Formula	Space group	System	Method	Remark	Calculated band gap Eg [eV]	experimental value
palmierite-type Ba3Nb2O8	R-3m	-0.5% biaxial strain in the (0001) plane	HSE06	-	6.2	-
alpha-CaF2	-	(110) plane strained biaxially by +3%, remaining dimensions unchanged	PBEsol	-	6.9	unstrained CaF2 (Fm-3m): band gap = 12.5 eV
SbS2H	R3m	-	HSE06+D3(BJ)	-	0.0	-
Ca2HfO4	I4/mmm	under an applied pressure of 15 GPa	mTASK	-	5.2	-
HfNi4Hg	F-43m	-	r²SCAN	-	0.0	-
RbCd4Bi3	P4/mmm	-	TPSS	-	0.0	-
NaSeO2F	P2_1/m	-	PBEsol0	-	5.8	-
C23H25NO4	P-1	under an applied pressure of 1 GPa	HISS	-	2.8	-
orthorhombic BaSi2	-	under an applied pressure of 8 GPa	HSE06	-	1.0	BaSi2 (orthorhombic, BaSi2 type, Pnma) at ambient pressure: band gap = 1.3 eV (300 K, indirect; one of two listed values)
Ba2PtPdPb4	Amm2	-	PBEsol	-	0.0	-
Ge2SSe	Pmn2_1	(010)-plane biaxial strain: +0.8%	LDA	doubtful: it relaxed to a cell whose proportions differ from the given one's by over 8%	0.6	unstrained Ge2SSe (alloy, Pnma): band gap = 1.28 eV (optical absorption)
VCu3	P4/mmm	-	HSE06	-	0.0	-
NbFeAs	P-62m	-	PBEsol	not the ground state	0.0	-
BaCrO4	Pnma	-	HSE06	-	4.2	band gap = 2.63 eV
MoRuCo	P63/mmc	-	HSE06	-	0.0	-
MoCu3Co2	P-6m2	lattice fixed to that of MoRu3Co2	mBEEF	-	0.0	-
Mg2MnWO6	P2_1/c	collinear AFM, moments changing sign from one (001) plane to the next	PBEsol+U	-	1.2	-
TaNb3N4	Cm	-	PBEsol	-	0.0	-
5H-BaCrO3	P-3m1	-	PBEsol	not the ground state	0.0	-
NiAuPd3Ga	P-6m2	-	PBEsol	-	0.0	-
Ga2AlN3	P3m1	(0001) plane strained biaxially by +2%, remaining dimensions unchanged	evGW0@r2SCAN	-	3.9	Ga2AlN3 (alloy, P63mc): band gap = 4.09 eV (film, photoluminescence peak)
Ti5S4Se6	C2/m	C2/m order with 53% unlike pairs	TM	-	0.0	-
Fe3Ir2Ni5	P3m1	on the lattice of Fe3Co2Ni5	PBEsol	-	0.0	-
Zn5S2Se2Te	P-1	-	HSE06	-	0.0	-